Calculated properties

thallium gallium aluminum phosphide TlGa2AlP4 (space group No. 6) / DFT-PBE / conduction-band effective mass 0.09 m_e
Hf2MoTi2N5 (space group Imm2), on the lattice of Hf2ZrTi2N5 / DFT (LDA) / density of states within about 0.2 eV of the Fermi energy 0.553 states/eV per atom
K (space group No. 229) / r²SCAN+D3(BJ) / density of states within about 0.2 eV of the Fermi energy 0.692 states/eV per atom / average v_F 9.021 10⁵ m/s / modulus of rigidity (Hill average) 1.35 GPa / polycrystalline Young's modulus (Hill) 3.60 GPa / elastic stiffness coefficient c11 4.19 GPa / elastic stiffness coefficient c12 3.33 GPa; vs lab value: shear modulus 1.3 GPa (bcc), Young's modulus 3.53 GPa (bcc), C11 3.71 GPa (single crystal, 298 K), C12 3.1 GPa (cubic, single crystal, 298 K, adiabatic)
HgNiP2O7 (space group C2/c) / PBE+U / volume 14 Å³ per atom
lithium strontium tantalum sulfide Li2SrTa2S7 (space group No. 139) / DFT-PBE (remark: doubtful) / density of states within about 0.4 eV of the Fermi energy 0.155 states/eV per atom
Sc4InN5 (space group R-3m), +0.8% biaxial strain in the (0001) plane / DFT-r2SCAN / calculated lowest direct bandgap 1.871 eV
hafnium titanium molybdenum silicide HfTiMo2Si4 (space group No. 25) / rev-vdW-DF2 / volume 16 Å³ per atom
ZrHfGeSiO8 (space group No. 82), uniaxial [100] strain of +1.5% / DFT-PBE / volume 10 Å³ per atom
Ag-Ni-Al compound AgNiAl (space group No. 160) / SevenNet-l3i5 (machine-learned potential) / elastic stiffness coefficient c44 34.84 GPa / Poisson's ratio (Hill) 0.397 / v_L (polycrystal) 4.740 km/s / shear sound speed (polycrystalline) 1.957 km/s / elastic Debye temperature θ_D 265.6 K
PbSiSb2 (space group No. 160) / rVV10 / density of states within about 0.2 eV of the Fermi energy 0.310 states/eV per atom / average v_F 4.685 10⁵ m/s
AlInPAs (space group No. 160), biaxially strained by -2% in the (10-10) plane / DFT-PBEsol / cell parameter a 4.102 Å / cell length c 19.70 Å / density ρ 4.379 g/cm3 / mean NN distance 2.444 Å / shortest As nearest-neighbour distance 2.416 Å / longest As–X distance (X = first-shell neighbor) 2.553 Å
thallium aluminum antimonide TlAlSb2 (space group No. 115) / DFT-PBEsol / elastic stiffness coefficient c44 27.68 GPa / Poisson's ratio (Hill) 0.295 / v_L (polycrystal) 3.450 km/s / shear sound speed (polycrystalline) 1.861 km/s / elastic Debye temperature θ_D 193.3 K
t-ZrO2 / WC / volume 11 Å³ per atom; vs lab value: volume 11.16 Å³/atom (diffraction)
NaCl-type CdTe / DFT-PBE / volume 29 Å³ per atom; vs lab value: CdTe (F-43m): volume 34.01 Å³/atom (diffraction)
ordered Cd0.5Hg0.5Se (space group No. 123), P4/mmm starting geometry / DFT-PBEsol / ΔH_f -0.3 eV per atom
Cs2PtCl3F3 (space group Fmm2) / DFT-r2SCAN / calculated lowest direct bandgap 2.358 eV
ordered PtGe0.5Si0.5 (space group No. 31), [001], [100] shear strain component = +1.2% / PET-OMAD-S (machine-learned potential) / E(ε) − E(0) 0.572 meV atom⁻¹ / τ 1.025 GPa
platinum palladium nickel germanide PtPdNi2Ge4 (space group No. 6), uniaxial [001] strain of -1% / MACE-MPA-0 (machine-learned potential) / E(ε) − E(0) 0.414 meV atom⁻¹ / longitudinal stress in uniaxial tension (+) or compression (−) -0.868 GPa
ordered Si0.5Ge0.125Sn0.375 (space group No. 3) / DFT-PBEsol / cell parameter a 5.848 Å / unit-cell parameter b 5.902 Å / cell length c 5.861 Å / density ρ 4.442 g/cm3 / mean NN distance 2.480 Å / β (conventional cell) 90.40 deg
HfGeO4 (space group Cmmm) / DFT-PBE / conduction-band effective mass 0.34 m_e
thallium chloride TlCl (space group No. 63), biaxially strained by +1% in the (100) plane / GLLB-SC / direction-averaged hole mass m_h (harmonic mean) 0.543 m_e; vs lab value: unstrained TlCl (phase not stated): hole mass 0.98 m_e (transverse, polaron mass, 100 ellipsoid, at 5 K or lower, cyclotron resonance)
ordered W0.5Mo0.5Se2 (space group No. 12) / GFN1-xTB (tight binding) / volume 19 Å³ per atom
tantalum nitride TaN (space group No. 109), biaxially strained by +2% in the (001) plane / AM05 / calculated lowest direct bandgap 0.646 eV
MoSSe, atomically thin sheet, under an in-plane biaxial strain of +2% / Stillinger-Weber (force field) (remark: without LO-TO splitting) / highest phonon wavenumber at q = 0 (without LO–TO splitting) 489 cm⁻¹
Au-In compound Au2In3 (space group No. 12) / DFT-PBEsol / lowest ω_opt(Γ) (< 0 if imaginary) 43.55 cm⁻¹
VOBr, sheet, +2% biaxial strain in its plane / DFT-r2SCAN / maximum atom-resolved spin moment 1.553 μ_B / E(ε) − E(0) 8.134 meV atom⁻¹ / mean in-plane stress (σ_xx + σ_yy)/2 (negative in compression) 2.969 N/m
NaLiAs2F12 (space group R-3m) / DFT-PBE / calculated lowest direct bandgap 4.825 eV
lanthanum ruthenium gallium oxide La2RuGaO6 (space group No. 87) / DFT-PBE / density of states within about 0.2 eV of the Fermi energy 0.468 states/eV per atom / spin polarisation in the vicinity of the Fermi level -97.14 % / maximum atom-resolved spin moment 0.798 μ_B
Co3In2Bi2 (space group C2/m) / DFT-r2SCAN / volume 20 Å³ per atom
yttrium silver oxide YAgO3 (space group No. 185), under 4 GPa / DFT-PBE / cell parameter a 6.418 Å / cell length c 11.47 Å / density ρ 5.957 g/cm3 / mean NN distance 2.089 Å / shortest Y nearest-neighbour distance 2.289 Å / longest Y–X distance (X = first-shell neighbor) 2.385 Å
2H-WSe2, biaxially strained by +1.2% in the (0001) plane / PBE+D3(BJ) / cell parameter a 3.320 Å / cell length c 12.73 Å / density ρ 9.340 g/cm3 / mean NN distance 2.543 Å / shortest W nearest-neighbour distance 2.543 Å / longest W–X distance (X = first-shell neighbor) 2.543 Å; vs lab value: unstrained WSe2 (2H hexagonal, P63/mmc): a = 3.282, c = 12.96 Å (quoted from earlier work); unstrained WSe2 (P63/mmc): density 9.2 g/cm³
Cd2InAl3O8 (space group Cm) / DFT-r2SCAN (remark: doubtful: it includes the strain energy of another functional's geometry) / ΔH_f -2.4 eV per atom